Calculated properties

PBE predicts that NbWSSe3 (space group P3m1) (-1% biaxial strain in the (0001) plane) has a density of states within about 0.2 eV of the Fermi energy of 0.482 states/eV per atom. r2SCAN predicts that Heusler Rh2CuSn (ε_biax = +1.2% in the (001) plane) has a lowest Γ-point phonon frequency excluding acoustic modes (imaginary reported as negative) of 162.9 cm-1. PBEsol gives a sheet of WSe2 (-0.5% biaxial strain in its plane) a theoretical E_gap of 1.65 eV. PBE predicts that tetragonal Cs2 Cu1 F4 (space group I4/mmm, #139) (remark: doubtful: the cells may be in different spin or electronic states, so their differences needn't come from the stated change) has a magnetization M of 0.14 μB per atom. PBE gives AgGaSSe (space group C2) (C2 order) a hole effective mass (harmonic mean over directions) of 0.230 m_e and a total energy with respect to the I212121-ordered phase of 2.496 meV/atom. PBEsol predicts that TiNbVSi6 (space group P2) has a density of states within about 0.2 eV of the Fermi energy of 0.297 states/eV per atom. HSE06@PBE predicts that MgZnO2 (space group P-3m1) (+2.4% uniaxial strain along [11-20], other dimensions held) has a theoretical minimum direct energy gap of 3.622 eV. In experiments on MgZnO2 (alloy, P63mc), the band gap is 4.5 eV (film). GFN1-xTB (tight binding) gives rhombohedral Ag3 Cu1 I4 (space group R-3m, #166) (remark: doubtful) a hole effective mass (harmonic mean over directions) of 0.442 m_e. LDA predicts that monoclinic Li2 O3 Te1 (space group Cc, #9) has a lowest Γ-point phonon frequency excluding acoustic modes (imaginary reported as negative) of 68.35 cm-1, a mean high-frequency relative permittivity of 4.091 and an orientationally averaged refractive index in the long-wavelength limit of 2.023. r2SCAN predicts that monoclinic Ge1 Hf1 O8 Ti2 (space group P2, #3) has a distance from germanium to the closest atom in its first coordination shell of 1.904 angstrom and a longest Ge–X distance (X = first-shell neighbor) of 1.914 angstrom. PET-OMat-S (machine-learned potential) gives ZrNbTi2Ge2Si6 (space group C2) a lowest Γ-point phonon frequency excluding acoustic modes (imaginary reported as negative) of 139.1 cm-1. SCAN predicts that orthorhombic In2 Se4 Zn1 (space group Aem2, #39) (ε_biax = -1.2% in the (001) plane) (remark: doubtful) has a hole effective mass (harmonic mean over directions) of 0.280 m_e. PET-OMat-S (machine-learned potential) gives calcite-type VBO3 a Hill-averaged shear modulus GH of 79.02 GPa, a Hill Young's modulus EH of 207.8 GPa, an elastic constant C11 of 353.4 GPa, an elastic constant C12 of 153.2 GPa, an elastic constant C13 of 124.7 GPa and an elastic constant C33 of 224.2 GPa. SevenNet-0 (machine-learned potential) gives cubic Al12 Ti1 (space group Im-3, #204) a ΔEf of -0.14 eV/atom. r2SCAN predicts that monoclinic ordered Sn0.4Ge0.6S0.2Se0.8 (space group Cm, #8) (ε_biax = +1% in the (001) plane) has a cell length a of 12.83 angstrom, a unit cell dimension b of 5.870 angstrom, a lattice parameter c of 9.078 angstrom, a mass density of 5.280 g/cc, a ⟨dNN⟩ of 2.591 angstrom and a distance from germanium to the closest atom in its first coordination shell of 2.425 angstrom. r2SCAN predicts that Cu3Au-type MnPt3 has a density of states within about 0.2 eV of the Fermi energy of 0.698 states/eV per atom, a ⟨vF⟩ of 4.640 10⁵ m/s, a spin polarization near the Fermi level of 21.11 % and a largest local magnetic moment (spin contribution) of 4.061 μB. Measurements on it find an ordered moment of 3.6 μB (Cu3Au type, for Mn, 77 K, atomically ordered). PET-OMat-S (machine-learned potential) gives antifluorite Mg2Pb a volume of 27.5 A^3/atom. Experimentally, it has a volume of 26.38 Å³/atom (293 K, diffraction). EAM (force field) gives tetragonal Co2 Fe1 Pd1 (space group P4/mmm, #123) a B0 of 166 GPa. GFN1-xTB (tight binding) gives trigonal ordered WS1.5Se0.5 (space group P3m1, #156) (+2% uniaxial deformation along [11-20]) a conduction-band effective mass of 0.58 m_e. r2SCAN gives cubic Fe2 Th1 (space group Fd-3m, #227) (at a pressure of 6 GPa) a theoretical E_gap of 0.00 eV. PBE+U gives triclinic Cs2 K2 Mn3 O5 (space group P-1, #2) a cell length a of 6.485 angstrom, a unit cell dimension b of 9.171 angstrom and a lattice parameter c of 9.172 angstrom. GFN1-xTB (tight binding) gives NaMo3Se3 (space group P63/m) (-1.5% biaxial strain in the (11-20) plane, other dimensions held) a strain energy per atom of 5.217 meV/atom and an average in-plane stress (tensile positive) of -3.074 GPa. SCAN predicts that trigonal Hf1 Mo1 Se3 Te1 (space group P3m1, #156) has a density of states within about 0.2 eV of the Fermi energy of 0.319 states/eV per atom. PBE predicts that hexagonal ordered Ta0.5Nb0.5N (space group P-6m2, #187) (ε_biax = +1% in the (11-20) plane) has a density of states within about 0.2 eV of the Fermi energy of 0.194 states/eV per atom, a ⟨vF⟩ of 4.093 10⁵ m/s, a strain energy per atom of 4.292 meV/atom and an average in-plane stress (tensile positive) of 6.385 GPa.